Calculated properties

[LDA+U] Al2TaVO8 [I-4, tetragonal]: volume per atom = 9.2 Å³/atom
[MACE-MPA-0 (machine-learned potential)] BaSnZr2O6 [Pmm2, orthorhombic]: volume per atom = 15.4 Å³/atom
[r²SCAN+rVV10] ordered W0.5Mo0.5O3 [Pmn2_1, orthorhombic]: volume per atom = 12.3 Å³/atom
[MACE-MPA-0 (machine-learned potential)] MoOS [Cmmm, orthorhombic] (remark: doubtful: it relaxed to a cell whose proportions differ from the given one's by over 8%): volume per atom = 16.5 Å³/atom
[DFT (PBE)] Co2NiSi6 [P-3m1, trigonal]: volume per atom = 12.9 Å³/atom
[PET-MAD-S 1.6 (machine-learned potential)] KLuF4 [R-3m, rhombohedral]: volume per atom = 15.3 Å³/atom
[DFT (PBEsol)] WTeMoO9 [P3m1, trigonal]: volume per atom = 13.6 Å³/atom
[MACE-MPA-0 (machine-learned potential)] LaYO3 [P2_1/m, monoclinic]: volume per atom = 15.2 Å³/atom
[WC] MnP-type PdGe [Pnma, orthorhombic]: volume per atom = 16.2 Å³/atom [lab value: volume 15.75 Å³/atom (diffraction)]
[SevenNet-0 (machine-learned potential)] Zn5SeTe4 [R3m]: volume per atom = 28.4 Å³/atom
[DFT (PBEsol)] ordered In0.5Al0.5As0.5Sb0.5 [R3m, rhombohedral]: volume per atom = 22.8 Å³/atom
[DFT (PBE)] ferroelectric LiNbO3: volume per atom = 10.9 Å³/atom [lab value: volume 10.61 Å³/atom (293 K, diffraction)]
[DFT (PBE)] corundum-type In2O3: volume per atom = 13.3 Å³/atom [lab value: volume 12.61 Å³/atom (diffraction)]
[DFT (PBEsol)] ordered ZnSe0.75S0.25 [P-43m, cubic]: volume per atom = 21.6 Å³/atom
[DFT-LDA] body-centered tetragonal Sn [I4/mmm, tetragonal]: volume per atom = 25.9 Å³/atom [lab value: volume 29.51 Å³/atom (diffraction)]
[PBE+D3(BJ)] W2Mo2TeS3Se4 [Pm]: volume per atom = 19.4 Å³/atom
[DFT (PBEsol)] α-cristobalite SiO2 [P43212]: volume per atom = 14.8 Å³/atom [lab value: volume 14.40 Å³/atom (338 K, diffraction)]
[PET-MAD-S 1.6 (machine-learned potential)] Tl3Br2I [P-6m2, hexagonal]: volume per atom = 39.2 Å³/atom
[MACE-MPA-0 (machine-learned potential)] Tl3VSeS3 [R3m]: volume per atom = 27.9 Å³/atom
[MACE-MPA-0 (machine-learned potential)] Pt3Pd2 [C2/m]: volume per atom = 15.5 Å³/atom
[SevenNet-l3i5 (machine-learned potential)] Ba3TiNb2O9 [P-3m1, trigonal]: volume per atom = 14.0 Å³/atom
[SevenNet-0 (machine-learned potential)] Cd2Al3GaS8 [C2]: volume per atom = 23.4 Å³/atom
[DFT (PBEsol)] SrMgSe2 [P4/mmm, tetragonal]: volume per atom = 25.7 Å³/atom
[MACE-MPA-0 (machine-learned potential)] B12Ge2C [Cm, monoclinic]: volume per atom = 9.4 Å³/atom
[PET-MAD-S 1.6 (machine-learned potential)] Al4Sb3Bi [Pmm2, orthorhombic]: volume per atom = 30.2 Å³/atom
[PET-OMAD-S+D3(BJ) (machine-learned potential)] ordered GaAs0.6Sb0.4 [C2, monoclinic]: volume per atom = 24.0 Å³/atom
[DFT (PBEsol)] cubic CsPbCl3 [Pm-3m]: volume per atom = 35.6 Å³/atom [lab value: volume 35.22 Å³/atom (diffraction)]
[DFT (PBEsol)] ordered Al0.25In0.75P0.5Sb0.5 [Fmm2, orthorhombic]: volume per atom = 28.3 Å³/atom
[DFT (PBE)] Y3InGa3AlN8 [Pm, monoclinic]: volume per atom = 14.5 Å³/atom
[SevenNet-0 (machine-learned potential)] AgNaTiO3 [C2/c]: volume per atom = 13.8 Å³/atom
[PBE+D3(BJ)] Sn4Se5S3 [Cm]: volume per atom = 24.5 Å³/atom
[DFT (PBEsol)] zircon-type ZrSiO4: volume per atom = 10.9 Å³/atom [lab value: volume 10.93 Å³/atom (diffraction)]